Simulation summary

Q: What does PBEsol+SOC give for a (110) film of AlOs (about 11 Å thick)?
A: The average DOS within approximately ±0.2 eV of the Fermi level is 0.817 states/eV per atom.

Task: estimate the vdW-DF2 result for the (100) surface of In2GaAlTe4 [C2] (17.6 Å film) (remark: doubtful: it includes the strain energy of another functional's geometry).
Answer: specific surface energy 0.3 J m-2

Task: estimate the HSE06 result for the (100) surface of CaBiO2I [I4mm] (9.9 Å film).
Answer: computed bandgap 1.4 eV

Q: What does HSE06 give for MnZr₃Sc₃Sb₂ [P6̄2m]?
A: The average DOS within approximately ±0.4 eV of the Fermi level is 0.605 states/eV per atom, the DOS spin polarization near E_F is 48.98 % and the largest single-site spin moment (m_max) is 3.685 Bohr magnetons.

Q: What does HSE06 give for Sc substituting for Ta in TaSi3C4 [Amm2] (1 in 4)?
A: The average DOS within approximately ±0.4 eV of the Fermi level is 0.174 states/eV per atom.

Task: estimate the PBEsol result for the (010) ordered SnSi₁.₅Ge₀.₅C₂ surface [Imm2] (5.1 Å film).
Answer: work function φ 5.0 eV

Q: What does r²SCAN give for the (10-10) surface of CaSb [P63/mmc] (12.3 Å film)?
A: The mean distance to the closest neighbouring atom is 3.062 angstrom, the film thickness (nucleus to nucleus) is 10.09 angstrom and the shortest interatomic distance is 2.876 angstrom.

Q: What does AM05 give for a neutral Sr-on-Sb antisite defect (3-fold site) in Pd₄Sr₃Sb₄ [Pmmm] (33-atom cell)?
A: The average DOS within approximately ±0.4 eV of the Fermi level is 0.337 states/eV per atom.

Q: What does HSE06 give for a neutral missing P atom (site 6 of 8) in ordered In₀.₂₅Ga₀.₆₂₅Al₀.₁₂₅P [P3m1] (48-atom cell) (remark: doubtful)?
A: The total spin magnetic moment of the cell is 1 Bohr magnetons.

Q: What does PBEsol give for a neutral native I interstitial in Cu₂BeI₄ [I4̄2m] (35-atom cell, from the pure elements) (remark: doubtful)?
A: The formation energy is 2.0 eV.

Q: What does HSE06 give for a neutral missing O atom (site 2 of 2) in HCrO₂ [Cc] (32-atom cell, from the pure elements) (remark: doubtful: it includes the strain energy of another functional's geometry)?
A: The formation energy is 5.3 eV.

Task: estimate the r²SCAN result for the (10-10) surface of CaPt2 [P63/mmc] (9.3 Å film).
Answer: mean distance to the closest neighbouring atom 2.782 angstrom, film thickness (nucleus to nucleus) 7.821 angstrom and shortest interatomic distance 2.581 angstrom

Task: estimate the r²SCAN result for BiCuS₂ [R3̄m].
Answer: computed minimum direct energy gap 1.619 eV
In the lab, BiCuS2 (Pnma) shows a band gap of 1.65 eV (approximate value).

Task: estimate the mBEEF result for the (100) Ti₂HfN surface [Cmmm] (11.4 Å film) (remark: doubtful: it includes the strain energy of another functional's geometry).
Answer: specific surface energy 2.0 J m-2

Task: estimate the HSE06 result for Cd on the Zn site (site 4 of 4) in Zn₂MgO₃ [Pm] (1 in 16).
Answer: computed largest eigenvalue gap in the neighborhood of the Fermi level 2.980 eV and computed HOMO-LUMO energy gap ΔE_HL 2.980 eV
Experimentally, Zn2MgO3 (alloy, P63mc) has a band gap of 3.99 eV (film, optical transmission).

Q: What does vdW-DF3-opt2 give for the (101) Al₂CuSc₃ surface [P4/mmm] (6.1 Å film)?
A: The work function φ is 4.0 eV.